| formula | symmetry | experiment | functional | result |
|---|---|---|---|---|
| MgCdZn2Se4 | I-42m | - | Boltzmann equation in r2SCAN | relative coherence contribution to the lattice thermal conductivity at room temperature (BTE, r2SCAN) 1.78 %; κ_L anisotropy (max/min) at room temperature from the r²SCAN phonon BTE 1.09; lattice thermal conductivity along the least conductive direction at room temperature (BTE, r2SCAN) 6.98 W/m·K; mean phonon Γ/ω at room temperature (r2SCAN BTE) 1.02 %; r²SCAN-calculated mean κ_ph at room temperature 7.4 W/m·K |
| Zr3GeO8 | P-43m | - | Boltzmann equation in r2SCAN | relative coherence contribution to the lattice thermal conductivity at room temperature (BTE, r2SCAN) 5.49 %; κ_L anisotropy (max/min) at room temperature from the r²SCAN phonon BTE 1.00; lattice thermal conductivity along the least conductive direction at room temperature (r2SCAN) 7.63 W/m·K; mean phonon Γ/ω at room temperature (r2SCAN BTE) 1.66 %; Tr(κ_L)/3 at room temperature from DFT (r2SCAN) and the Boltzmann transport equation 7.63 W/m·K |
| tetragonal CaSmAlO4 | I4mm | - | Boltzmann equation in r2SCAN | relative coherence contribution to the lattice thermal conductivity at room temperature (BTE, r2SCAN) 8.75 %; κ_L anisotropy (max/min) at room temperature from the r²SCAN phonon BTE 1.24; lattice thermal conductivity along the least conductive direction at room temperature (r2SCAN) 5.93 W/m·K; mean phonon Γ/ω at room temperature (r2SCAN BTE) 3.47 %; Tr(κ_L)/3 at room temperature from DFT (r2SCAN) and the Boltzmann transport equation 6.90 W/m·K |
| tetragonal HgThV2O8 | I-4m2 | - | Boltzmann equation in r2SCAN | relative coherence contribution to the lattice thermal conductivity at room temperature (BTE, r2SCAN) 25.00 %; κ_L anisotropy (max/min) at room temperature from the r²SCAN phonon BTE 1.05; lattice thermal conductivity along the least conductive direction at room temperature (BTE, r2SCAN) 1.68 W/m·K; mean phonon Γ/ω at room temperature (r2SCAN BTE) 5.50 %; r²SCAN-calculated mean κ_ph at room temperature 1.7 W/m·K |
| monoclinic AgCdGaS3 | Cm | - | Boltzmann equation in r2SCAN | relative coherence contribution to the lattice thermal conductivity at room temperature (BTE, r2SCAN) 6.00 %; κ_L anisotropy (max/min) at room temperature from the r²SCAN phonon BTE 1.59; lattice thermal conductivity along the least conductive direction at room temperature (BTE, r2SCAN) 1.23 W/m·K; mean phonon Γ/ω at room temperature (r2SCAN BTE) 3.00 %; r²SCAN-calculated mean κ_ph at room temperature 1.53 W/m·K |
| cubic Gd3GaO | Pm-3m | - | Boltzmann equation in r2SCAN | relative coherence contribution to the lattice thermal conductivity at room temperature (BTE, r2SCAN) 2.17 %; mean phonon Γ/ω at room temperature (r2SCAN BTE) 1.70 % |
| cubic lutetium stannate | Fd-3m | - | Boltzmann equation in r2SCAN | relative coherence contribution to the lattice thermal conductivity at room temperature (BTE, r2SCAN) 25.83 %; κ_L anisotropy (max/min) at room temperature from the r²SCAN phonon BTE 1.00; lattice thermal conductivity along the least conductive direction at room temperature (BTE, r2SCAN) 2.27 W/m·K; mean phonon Γ/ω at room temperature (r2SCAN BTE) 5.19 %; r²SCAN-calculated mean κ_ph at room temperature 2.27 W/m·K |
| rhombohedral BiAlO3 | R3c | - | Boltzmann equation in r2SCAN+rVV10 | relative coherence contribution to the lattice thermal conductivity at room temperature (BTE, r2SCAN) 12.22 %; ratio of the largest to the smallest principal lattice thermal conductivity at room temperature in r2SCAN with van der Waals interactions 1.08; lattice thermal conductivity along the least conductive direction at room temperature (dispersion-corrected r2SCAN) 4.91 W/m·K; mean relative phonon linewidth at room temperature (dispersion-corrected r2SCAN) 3.6 %; Tr(κ_L)/3 at room temperature from DFT (r2SCAN) and the Boltzmann transport equation 5.04 W/m·K |
| Na5UO5 | C2/m | - | Boltzmann equation in r2SCAN | relative coherence contribution to the lattice thermal conductivity at room temperature (BTE, r2SCAN) 5.57 %; mean phonon Γ/ω at room temperature (r2SCAN BTE) 2.17 % |
| chalcopyrite LiInTe2 | I-42d | - | Boltzmann equation in r2SCAN+rVV10 | relative coherence contribution to the lattice thermal conductivity at room temperature (BTE, r2SCAN) 1.54 %; κ_L anisotropy (max/min) at room temperature from the r²SCAN phonon BTE 1.33; lattice thermal conductivity along the least conductive direction at room temperature (BTE, r2SCAN) 3.99 W/m·K; mean phonon Γ/ω at room temperature (r2SCAN BTE) 1.32 %; average κ_lat (r2SCAN+vdW, 300 K) 4.43 W/m·K |
| trigonal K2Al2Sb2O7 | P-3m1 | - | Boltzmann equation in r2SCAN | relative coherence contribution to the lattice thermal conductivity at room temperature (BTE, r2SCAN) 17.79 %; κ_L anisotropy (max/min) at room temperature from the r²SCAN phonon BTE 2.28; lattice thermal conductivity along the least conductive direction at room temperature (BTE, r2SCAN) 1.10 W/m·K; mean phonon Γ/ω at room temperature (r2SCAN BTE) 5.29 %; r²SCAN-calculated mean κ_ph at room temperature 2.03 W/m·K |
| PrAsO4 | I41/amd | - | Boltzmann equation in r2SCAN | relative coherence contribution to the lattice thermal conductivity at room temperature (BTE, r2SCAN) 3.00 %; κ_L anisotropy (max/min) at room temperature from the r²SCAN phonon BTE 1.45; lattice thermal conductivity along the least conductive direction at room temperature (BTE, r2SCAN) 9.89 W/m·K; mean phonon Γ/ω at room temperature (r2SCAN BTE) 1.30 %; r²SCAN-calculated mean κ_ph at room temperature 11.38 W/m·K |
| tetragonal BaLa2ZnO5 | I4/mcm | - | Boltzmann equation in r2SCAN | relative coherence contribution to the lattice thermal conductivity at room temperature (BTE, r2SCAN) 18.81 %; lattice thermal conductivity anisotropy κ_max/κ_min at room temperature (r2SCAN) 1.17; lattice thermal conductivity along the least conductive direction at room temperature (r2SCAN) 2.39 W/m·K; average frequency-normalised phonon broadening at room temperature at the r2SCAN level 3.6 %; Tr(κ_L)/3 at room temperature from DFT (r2SCAN) and the Boltzmann transport equation 2.52 W/m·K |
| CuAlTeSe | Cc | - | Boltzmann equation in r2SCAN | relative coherence contribution to the lattice thermal conductivity at room temperature (BTE, r2SCAN) 1.27 %; κ_L anisotropy (max/min) at room temperature from the r²SCAN phonon BTE 1.17; lattice thermal conductivity along the least conductive direction at room temperature (r2SCAN) 6.10 W/m·K; mean phonon Γ/ω at room temperature (r2SCAN BTE) 1.55 %; Tr(κ_L)/3 at room temperature from DFT (r2SCAN) and the Boltzmann transport equation 6.57 W/m·K |
| tetragonal Ag2CdSnTe4 | I-42m | - | Boltzmann equation in r2SCAN+rVV10 | relative coherence contribution to the lattice thermal conductivity at room temperature (BTE, r2SCAN) 10.00 %; κ_L anisotropy (max/min) at room temperature from the r²SCAN phonon BTE 1.20; lattice thermal conductivity along the least conductive direction at room temperature (BTE, r2SCAN) 0.83 W/m·K; mean phonon Γ/ω at room temperature (r2SCAN BTE) 5.10 %; Tr(κ_L)/3 at room temperature from DFT (r2SCAN) and the Boltzmann transport equation 0.94 W/m·K |
| monoclinic diantimony trisulfide | P2_1/c | Sb2S3 (Pnma): thermal conductivity = 1.3 W/(m K) (300 K) | Boltzmann equation in r2SCAN+rVV10 | relative coherence contribution to the lattice thermal conductivity at room temperature (BTE, r2SCAN) 6.43 %; ratio of the largest to the smallest principal lattice thermal conductivity at room temperature in r2SCAN with van der Waals interactions 4.16; lattice thermal conductivity along the least conductive direction at room temperature (BTE, r2SCAN) 0.75 W/m·K; mean relative phonon linewidth at room temperature (dispersion-corrected r2SCAN) 1.8 %; Tr(κ_L)/3 at room temperature from DFT (r2SCAN) and the Boltzmann transport equation 1.92 W/m·K |
| monoclinic Cu2CdSnTe3Se | Cm | - | Boltzmann equation in r2SCAN+rVV10 | relative coherence contribution to the lattice thermal conductivity at room temperature (BTE, r2SCAN) 2.12 %; κ_L anisotropy (max/min) at room temperature from the r²SCAN phonon BTE 1.22; lattice thermal conductivity along the least conductive direction at room temperature (BTE, r2SCAN) 3.71 W/m·K; mean relative phonon linewidth at room temperature (dispersion-corrected r2SCAN) 2.3 %; Tr(κ_L)/3 at room temperature from DFT (r2SCAN) and the Boltzmann transport equation 4.22 W/m·K |
| tetragonal CdBe4Te5 | I-4m2 | - | Boltzmann equation in r2SCAN+rVV10 | relative coherence contribution to the lattice thermal conductivity at room temperature (BTE, r2SCAN) 0.76 %; ratio of the largest to the smallest principal lattice thermal conductivity at room temperature in r2SCAN with van der Waals interactions 2.66; lattice thermal conductivity along the least conductive direction at room temperature (dispersion-corrected r2SCAN) 5.11 W/m·K; mean relative phonon linewidth at room temperature (dispersion-corrected r2SCAN) 0.7 %; Tr(κ_L)/3 at room temperature from DFT (r2SCAN) and the Boltzmann transport equation 10.78 W/m·K |
| monoclinic AgGe3Te4 | Pm | - | Boltzmann equation in r2SCAN | relative coherence contribution to the lattice thermal conductivity at room temperature (BTE, r2SCAN) 28.00 %; average frequency-normalised phonon broadening at room temperature at the r2SCAN level 4.9 % |
| orthorhombic Si2Te | Cmcm | - | Boltzmann equation in r2SCAN+rVV10 | relative coherence contribution to the lattice thermal conductivity at room temperature (BTE, r2SCAN) 0.00 %; mean relative phonon linewidth at room temperature (dispersion-corrected r2SCAN) 0.8 % |
| CaGeO3 | I41/a | - | Boltzmann equation in r2SCAN | relative coherence contribution to the lattice thermal conductivity at room temperature (BTE, r2SCAN) 17.41 %; average frequency-normalised phonon broadening at room temperature at the r2SCAN level 1.4 % |
| triclinic MnTaO4 | P-1 | - | Boltzmann equation in r2SCAN | relative coherence contribution to the lattice thermal conductivity at room temperature (BTE, r2SCAN) 4.47 %; mean phonon Γ/ω at room temperature (r2SCAN BTE) 1.63 % |
| orthorhombic stannous sulfide | Pnma | thermal conductivity = 2.42 W/(m K) (single crystal, 300 K, light flash and DSC) | Boltzmann equation in r2SCAN+rVV10 | relative coherence contribution to the lattice thermal conductivity at room temperature (BTE, r2SCAN) 5.00 %; κ_L anisotropy (max/min) at room temperature from the r²SCAN phonon BTE 2.92; lattice thermal conductivity along the least conductive direction at room temperature (BTE, r2SCAN) 1.43 W/m·K; mean phonon Γ/ω at room temperature (r2SCAN BTE) 2.20 %; Tr(κ_L)/3 at room temperature from DFT (r2SCAN) and the Boltzmann transport equation 2.47 W/m·K |
| tetragonal ordered Cd0.5Zn0.5S | P-4m2 | - | Boltzmann equation in r2SCAN | relative coherence contribution to the lattice thermal conductivity at room temperature (BTE, r2SCAN) 0.43 %; κ_L anisotropy (max/min) at room temperature from the r²SCAN phonon BTE 1.09; lattice thermal conductivity along the least conductive direction at room temperature (BTE, r2SCAN) 13.31 W/m·K; mean phonon Γ/ω at room temperature (r2SCAN BTE) 1.11 %; r²SCAN-calculated mean κ_ph at room temperature 14.1 W/m·K |
| Ba2MnSe3 | Pnma | - | Boltzmann equation in r2SCAN+rVV10 | relative coherence contribution to the lattice thermal conductivity at room temperature (BTE, r2SCAN) 7.36 %; mean phonon Γ/ω at room temperature (r2SCAN BTE) 1.26 % |
| tetragonal SrLa2Te4 | I-42d | - | Boltzmann equation in r2SCAN | relative coherence contribution to the lattice thermal conductivity at room temperature (BTE, r2SCAN) 17.36 %; κ_L anisotropy (max/min) at room temperature from the r²SCAN phonon BTE 1.03; lattice thermal conductivity along the least conductive direction at room temperature (BTE, r2SCAN) 1.02 W/m·K; average frequency-normalised phonon broadening at room temperature at the r2SCAN level 1.9 %; Tr(κ_L)/3 at room temperature from DFT (r2SCAN) and the Boltzmann transport equation 1.03 W/m·K |
| monoclinic AgAsO2 | C2 | - | Boltzmann equation in r2SCAN | relative coherence contribution to the lattice thermal conductivity at room temperature (BTE, r2SCAN) 16.83 %; κ_L anisotropy (max/min) at room temperature from the r²SCAN phonon BTE 1.15; lattice thermal conductivity along the least conductive direction at room temperature (r2SCAN) 1.18 W/m·K; mean phonon Γ/ω at room temperature (r2SCAN BTE) 7.12 %; Tr(κ_L)/3 at room temperature from DFT (r2SCAN) and the Boltzmann transport equation 1.29 W/m·K |
| monoclinic magnesium metaphosphate | C2/c | - | Boltzmann equation in r2SCAN | relative coherence contribution to the lattice thermal conductivity at room temperature (BTE, r2SCAN) 4.93 %; κ_L anisotropy (max/min) at room temperature from the r²SCAN phonon BTE 2.69; lattice thermal conductivity along the least conductive direction at room temperature (BTE, r2SCAN) 4.93 W/m·K; mean phonon Γ/ω at room temperature (r2SCAN BTE) 1.32 %; r²SCAN-calculated mean κ_ph at room temperature 7.9 W/m·K |
| orthorhombic strontium diazide | Fddd | - | Boltzmann equation in r2SCAN | relative coherence contribution to the lattice thermal conductivity at room temperature (BTE, r2SCAN) 25.10 %; lattice thermal conductivity anisotropy κ_max/κ_min at room temperature (r2SCAN) 1.51; lattice thermal conductivity along the least conductive direction at room temperature (r2SCAN) 1.24 W/m·K; average frequency-normalised phonon broadening at room temperature at the r2SCAN level 7.7 %; Tr(κ_L)/3 at room temperature from DFT (r2SCAN) and the Boltzmann transport equation 1.57 W/m·K |
| hexagonal CsTlO2 | P6_3/mmc | - | Boltzmann equation in r2SCAN | relative coherence contribution to the lattice thermal conductivity at room temperature (BTE, r2SCAN) 9.00 %; κ_L anisotropy (max/min) at room temperature from the r²SCAN phonon BTE 1.59; lattice thermal conductivity along the least conductive direction at room temperature (BTE, r2SCAN) 2.20 W/m·K; mean phonon Γ/ω at room temperature (r2SCAN BTE) 5.60 %; r²SCAN-calculated mean κ_ph at room temperature 3.06 W/m·K |
| CdSb2 | I4122 | - | Boltzmann equation in r2SCAN+rVV10 | relative coherence contribution to the lattice thermal conductivity at room temperature (BTE, r2SCAN) 5.00 %; κ_L anisotropy (max/min) at room temperature from the r²SCAN phonon BTE 1.88; lattice thermal conductivity along the least conductive direction at room temperature (BTE, r2SCAN) 1.33 W/m·K; mean phonon Γ/ω at room temperature (r2SCAN BTE) 3.10 %; average κ_lat (r2SCAN+vdW, 300 K) 1.72 W/m·K |
| high-pressure orthorhombic iron tetraphosphide | - | - | Boltzmann equation in r2SCAN | relative coherence contribution to the lattice thermal conductivity at room temperature (BTE, r2SCAN) 0.27 %; κ_L anisotropy (max/min) at room temperature from the r²SCAN phonon BTE 1.29; lattice thermal conductivity along the least conductive direction at room temperature (BTE, r2SCAN) 31.31 W/m·K; mean phonon Γ/ω at room temperature (r2SCAN BTE) 0.21 %; r²SCAN-calculated mean κ_ph at room temperature 35.5 W/m·K |